Cs2Hg2ZnSiSe6 [C2/c]; hybrid DFT (HSE06); calculated E_g^dir 2.10 eV
LaAlTiSnO6 [R3], (2-1-13) surface; DFT (r2SCAN); surface energy per unit area 0.97 J m-2
lithium niobite (LiNbO2); r²SCAN+rVV10; atomic volume 9.4 Å^3/atom; vs experiment: volume = 9.66 Å³/atom (diffraction)
tetragonal ZnAl2SiN4 [I-4]; DFT (r2SCAN); atomic volume 10.3 Å^3/atom
(11-20)-oriented rhombohedral Co3NiSi4 surface [R3], without spin polarization; DFT (r2SCAN); surface energy per unit area 1.84 J m-2
tetragonal (SF3)(BF4) [I-42m], (110) surface; r²SCAN+rVV10; surface energy per unit area 0.04 J m-2
hexagonal RbB4N4 [P-6m2]; r²SCAN+rVV10; energy width ΔE of the transparent range above the lowest plasmon resonance 3.53 eV; width of the hyperbolic energy window 0.21 eV; CIELAB chroma C*_ab 48; CIE L* 32; CIE a* 40; CIE b* 26
monoclinic Ir2Pt3P10 [P2_1/c]; DFT (r2SCAN); average sound velocity v_m 4.26 km/s; max. P-wave velocity V_P over all directions 7.09 km/s; minimum sound velocity over all directions 3.41 km/s; polycrystalline acoustic impedance 59.1 MRayl; amorphous limit of the lattice thermal conductivity at 300 K from the Cahill model 1.08 W/(m·K)
Sn3Si4As3P4 [P-6]; rev-vdW-DF2; calculated density 3.83 g cm⁻³; energy relative to competing phases 47 meV atom⁻¹
(10-11)-oriented rhombohedral OsPt7BeSi3 surface [R3m]; DFT (r2SCAN); surface energy per unit area 1.99 J m-2
Li6MgCl8 [P-42m], temperature: 300; DFT (r2SCAN); phonon thermal conductivity along the c axis at 300 K from r2SCAN Boltzmann transport calculations 3.46 W/(m·K)
CdGa2SnP4 [I-42m], temperature: 300; Boltzmann equation in r²SCAN+rVV10; average lattice thermal conductivity at 300 K (r2SCAN+rVV10) 26.8 W/(m·K); κ_lat along the lowest-conductivity axis (T = 300 K, BTE, r²SCAN) 24.59 W/(m·K); r2SCAN Boltzmann-transport lattice thermal conductivity anisotropy (highest/lowest direction) at 300 K 1.14; average frequency-normalised phonon linewidth at 300 K (Boltzmann transport, r2SCAN) 0.32 %; ratio of coherence conductivity κ_c to total lattice thermal conductivity κ_L at 300 K (BTE with the r2SCAN functional) 0.26 %
tetragonal Ru4ZnSi3 [P4/nbm], spin-orbit: if heavy; r²SCAN with the coupling to phonons; γ (r2SCAN, with SOC correction if any) 7.50 mJ/(mol K²)
GaN, temperature: 300, grain: 20; hybrid DFT (HSE06); phonon thermal conductivity along c at 300 K from Boltzmann transport calculations with the HSE06 hybrid functional 231.85 W/(m·K); vs experiment: thermal conductivity = 2 W/(cm K) (single crystal, 1e+18 carriers per cm³, along c, 298 K, n-type, laser flash)
rhombohedral MgMnO2 [R-3m]; r²SCAN+U; net magnetic moment μ 0.00 μB per atom
tetragonal La2O2Se [I4/mmm], gap: HSE06, wavelength: 193, period: 100, width: 30, height: 150; r²SCAN with the gap of HSE06, with independent particles; real part of the film's complex refractive index at 193 nm 2.38; Im(ñ) of the film at 193 nm 1.19
LaSn3SiP3S12 [P1]; DFT (r2SCAN); formation enthalpy -0.73 eV atom⁻¹
(0001)-oriented trigonal Hf2CI2 surface [P-3m1]; r²SCAN+D4; work function φ 3.45 eV
trigonal Mo2SiS6 [P-3m1]; r²SCAN+rVV10; net magnetic moment μ 0.00 μB per atom
tetragonal CdZnIn4Sn2As8 [P-4]; rev-vdW-DF2; net magnetic moment μ 0.00 μB per atom
(123)-oriented orthorhombic Cs2Cd3Te4 surface [Ibam]; r²SCAN+rVV10; surface energy per unit area 0.31 J m-2
cubic Tl3VSe4 [I-43m]; hybrid DFT (HSE06); calculated E_g^dir 2.38 eV; calculated E_g^SOC 2.20 eV
monoclinic Sr3CaB8O16 [P2]; DFT (r2SCAN); calculated band gap 5.71 eV
cubic HfPdGe [F-43m]; r²SCAN with the gap of HSE06, with independent particles; Im(ñ) of the film at 365 nm 2.66; real part of the film's complex refractive index at 365 nm 4.15
tetragonal NaAuGa2Te4 [I-4]; r²SCAN+rVV10; formation enthalpy -0.41 eV atom⁻¹
cubic FeAu7 [Fm-3m]; DFT (r2SCAN); formation enthalpy 0.08 eV atom⁻¹
monoclinic Ca7LaPt2 [C2/m], wavelength: 633, thickness: 10; DFT (r2SCAN); CIE b* 12; CIELAB chroma C*_ab 12; α_sol (flat surface) 34 %; visible light transmittance of a film 10 nm thick 57 %; width of the hyperbolic energy window 0.00 eV; polarised reflectance contrast ΔR at 633 nm 3 points
Cu2AgSnP7 [P21/m], temperature: 600, bands: hse06, carriers: electrons, doping: 19; strained cells' stresses (r²SCAN); P-wave modulus M as provided to AMSET 139 GPa
orthorhombic Cs2HfO3 [Cmcm], temperature: 300; Boltzmann equation in the hybrid HSE06; average lattice thermal conductivity at 300 K (HSE06) 1.16 W/(m·K); κ_L along the lowest-κ direction at 300 K (HSE06, BTE) 0.54 W/(m·K); ratio of maximum to minimum directional lattice thermal conductivity at 300 K from the Boltzmann transport equation with HSE06 4.04; HSE06-BTE average phonon linewidth normalized by frequency at 300 K 6.70 %; HSE06 BTE fraction of phonon thermal conductivity arising from intermode tunneling at 300 K 18.00 %
orthorhombic ScWB4 [Pbam]; hybrid DFT (HSE06); calculated band gap 0.31 eV
rhombohedral CsMgF3 [R-3m]; hybrid DFT (HSE06); calculated band gap 9.00 eV
orthorhombic Zn2NCl [Pna2_1]; DFT (r2SCAN); electronic dielectric constant 4.34; lowest zone-center optical phonon frequency -8 cm⁻¹; maximum zone-center phonon frequency with LO-TO splitting 765 cm⁻¹